We ran DFT-LDA on iron selenide (FeSe) (P6_3/mmc) (uniaxial strain ∥ [1-100]: +1.5%, transverse dimensions constant) and found that its magnetic moment per atom is 0.8 μB per atom. When CdCuZnTe3 (Imm2) (uniaxially strained by +1% along [010]) is calculated with PET-MAD-S 1.6 (machine-learned potential), the volume per atom is 29 A^3/atom. We ran DFT-LDA on MgS (P63mc) (-1.2% biaxial strain in the (0001) plane) and found that its theoretical lowest direct bandgap is 3.426 eV. When Ti2CoCu (P4/mmm) is calculated with GGA-PBE, the density of states within about 0.2 eV of the Fermi energy is 1.327 states/eV per atom and the average Fermi velocity is 2.384 10⁵ m/s. When ordered Mg0.75Zn0.25Se (P-43m) (using the ZnCd3Se4 cell parameters) is calculated with GGA-PBE, the avg. NN distance rNN is 2.603 Å and the average Mg-site bond length (4 nearest neighbors) is 2.655 Å. When In2AuGaP4 (Pmm2) (+2.4% biaxial strain parallel to (100)) is calculated with GGA-PBEsol, the density of states within about 0.2 eV of the Fermi energy is 0.391 states/eV per atom, the E_strained − E_unstrained is 10.82 meV atom⁻¹ and the mean in-plane stress σ∥ (positive = tensile) is 3.059 GPa. We ran PET-MAD-S 1.6 (machine-learned potential) on In3Ga2Al3N8 (P3m1) and found that its volume per atom is 13 A^3/atom. When ordered Ga0.5Al0.5N (Pmn2_1) is calculated with DFT-LDA, the heat of formation is -1.3 eV atom⁻¹. We ran SCAN on a two-dimensional crystal of Hf4SnPtS12 and found that its ionization potential (IP) is 6.6 eV. We ran SCAN on ordered W0.5Mo0.5O3 (Imma) (+0.5% biaxial strain parallel to (100)) and found that its theoretical lowest direct bandgap is 0.449 eV. When GeSi3C3Sn (Pm) (-0.8% biaxial strain parallel to (010)) is calculated with DFT-LDA, the maximum distance from Ge to its first-shell neighbors is 2.300 Å and the εzz (z normal to the (010) plane) is 0.597 %. When corundum-type In2O3 (R-3c) (+2% biaxial strain in the (0001) plane) is calculated with PET-OMAD-S (machine-learned potential), the E_strained − E_unstrained is 8.944 meV atom⁻¹ and the mean in-plane stress σ∥ (positive = tensile) is 5.630 GPa. When Pb2TiZrO6 (Fm-3m) is calculated with r²SCAN, the theoretical lowest direct bandgap is 2.896 eV. We ran GGA-PBEsol on CaCl2-type calcium bromide (uniaxial strain ∥ [010]: +1%, transverse dimensions constant) and found that its theoretical lowest direct bandgap is 4.495 eV. We ran rigid-ion Morse (force field) on Zr3GeO8 (I-42m) (-0.8% biaxial strain parallel to (001)) and found that its volume per atom is 11 A^3/atom. Measurements on unstrained Zr3GeO8 (I-42m) find a volume of 10.91 Å³/atom (diffraction). When a two-dimensional crystal of CdSeMoO6 (both in-plane lattice constants changed by +1%) is calculated with revTPSS, the ionization potential (IP) is 8.5 eV. We ran r²SCAN on Rb2NaMnF6 (I4/mmm) and found that its magnetic moment per atom is 0.4 μB per atom. We ran GGA-PBE on ordered Sn0.5Si0.5Se2 (Fmm2) and found that its calculated density is 3.700 g/cc, its avg. NN distance rNN is 2.389 Å, its lattice parameter a is 15.93 Å, its lattice constant b is 16.06 Å, its c lattice constant is 6.494 Å and its first-shell ⟨d⟩ at the Se site is 2.400 Å. When BaSrZr2O6 (Pmm2) (+3% uniaxial strain along [001], other dimensions held) is calculated with PBEsol0, the theoretical lowest direct bandgap is 5.950 eV. When GeAs2S2Te2 (I-4m2) (using the GeSb2S2Te2 cell parameters) is calculated with GGA-PBE, the density of states within about 0.2 eV of the Fermi energy is 0.395 states/eV per atom. When Hf2ZrTiO8 (Pm) (+3% biaxial strain in the (010) plane) is calculated with SevenNet-0+D3(BJ) (machine-learned potential), the E_strained − E_unstrained is 16.95 meV atom⁻¹ and the mean in-plane stress σ∥ (positive = tensile) is 7.614 GPa. When ScGa2Al3N6 (P3m1) is calculated with r²SCAN, the static k value is 10. We ran PET-OMat-S (machine-learned potential) on TaSiC2 (P3m1) and found that its C44 is 30.07 GPa. We ran PBE+U on Tl4MnInF9 (Pmc2_1) and found that its magnetic moment per atom is 0.3 μB per atom. We ran r²SCAN on LiCuCl2 (R-3m) and found that its CBM effective mass is 0.40 m₀. When CoNi2Si6 (P-3m1) (-0.5% biaxial strain parallel to (0001)) is calculated with GFN1-xTB (tight binding), the volume per atom is 14 A^3/atom. When YGaAl2N4 (C2/m) (uniaxially strained by -1% along [100]) is calculated with DFT-LDA, the volume per atom is 10 A^3/atom. We ran MACE-MPA-0 (machine-learned potential) on Cs3RbClI3 (R-3m) and found that its C44 is 7.89 GPa. We ran r²SCAN on MoTiN2 (P-6m2) and found that its volume per atom is 10 A^3/atom. When CoNi2Al2 (I4/mmm) is calculated with r²SCAN (remark: doubtful: it includes the strain energy of another functional's geometry), the heat of formation is -0.5 eV atom⁻¹. When Ta2WMoS8 (Cm) (strained +1.5% in shear between [010] and [100]) is calculated with DFT-LDA, the density of states within about 0.4 eV of the Fermi energy is 0.413 states/eV per atom, the E_strained − E_unstrained is 0.252 meV atom⁻¹ and the shearing stress (τ) is 0.304 GPa. We ran CHGNet 0.3.0 (machine-learned potential) on defect chalcopyrite CdAl2Te4 (I-4) and found that its volume per atom is 34 A^3/atom.